DFT results

compound, space group, system, functional, volume per atom [Å3/atom], measured
rutile MgF2, P42/mnm, -4.5% uniaxial strain along [100], PBE+D3, 11.0, unstrained MgF2 (P42/mnm): volume 10.88 Å³/atom (diffraction)
BaCuPbO4, I4mm, -, PBEsol, 13.7, -
KZnAs, P63/mmc, -, PBEsol, 25.9, volume 26.43 Å³/atom (diffraction)
MgHgAsBr, No. 160, -, PBEsol, 30.0, -
wurtzite gallium phosphide, No. 186, external pressure of 2 GPa, LAK, 20.6, GaP (F-43m) at ambient pressure: volume 20.24 Å³/atom (diffraction)
Sc3AlB2N6, No. 8, -, PBE, 12.7, -
Si5C4Ge, No. 156, -, r²SCAN+rVV10, 12.6, -
trigonal selenium, -, -1% biaxial strain parallel to (0001), r²SCAN+rVV10, 26.4, unstrained Se (P3221): volume 27.10 Å³/atom (diffraction)
half-Heusler NbFeBi, No. 216, -, PBEsol, 18.1, -
K3LiCr2O8, No. 164, -, SevenNet-0 (machine-learned potential), 15.7, -
AgCu2Al3, No. 42, -0.8% biaxial strain parallel to (001), r2SCAN, 14.6, -
GeSi2, No. 8, external pressure of 4 GPa, Tersoff (force field), 20.0, -
GaB3As2Sb2, P3m1, -0.8% uniaxial strain along [0001], PBEsol, 17.8, -
Y2InN3, C2/c, -, MACE-MPA-0+D3(BJ) (machine-learned potential), 13.8, -
HfSi7C8, No. 6, -, PBE, 11.2, -
MoReTe4, No. 187, -, PBE+D3(BJ), 24.2, -
vanadium dioxide(R), -, -, PBE, 10.0, volume 9.77 Å³/atom (diffraction)
TiNbN2, No. 187, external pressure of 4 GPa, LDA, 9.6, -
ZnTe (zinc telluride), -, +0.5% biaxial strain parallel to (001), r²SCAN+D3(BJ), 27.9, unstrained ZnTe (F-43m): volume 28.08 Å³/atom (diffraction)
ZrTiSe4, P-4m2, at 0.5 GPa, PBEsol, 21.8, ZrTiSe4 (P2/m) at ambient pressure: volume 23.13 Å³/atom (diffraction)
Ba2PbSn3O9, No. 123, external pressure of 7.5 GPa, PET-MAD-S 1.6 (machine-learned potential), 13.3, -
Cs2Pt3S2Se2, No. 42, -1% biaxial strain parallel to (001), PBE, 30.2, -
ZrSiS (zirconium silicon sulfide), No. 129, -, PET-MAD-S 1.6 (machine-learned potential), 17.1, volume 16.95 Å³/atom (diffraction)
Ca2TiTeO6, No. 12, -, PBE, 12.9, -
Sb2Te3 (antimony(III) telluride), No. 166, +2% biaxial strain parallel to (0001), r²SCAN+D4, 33.5, "unstrained Sb2Te3 (R-3m): volume 31.97 Å³/atom (302 K, diffraction)"
MgZnO2, No. 156, external pressure of 16 GPa, r2SCAN, 10.2, -
LiBSTe, Pmm2, -, PBEsol, 18.6, -
SrTl, No. 221, -, MACE-MPA-0 (machine-learned potential), 34.9, volume 32.92 Å³/atom (diffraction)
Sn3CO8, No. 5, -, MACE-MPA-0 (machine-learned potential), 12.9, -
In4SeS3, No. 164, -, PBE+D3(BJ), 27.1, -
T′-praseodymium cuprate, No. 139, external pressure of 5 GPa, PBE, 13.0, Pr2CuO4 (I4/mmm) at ambient pressure: volume 13.69 Å³/atom (diffraction)
Cu3TaSe2S2, No. 35, -, PET-MAD-S 1.6 (machine-learned potential), 21.8, -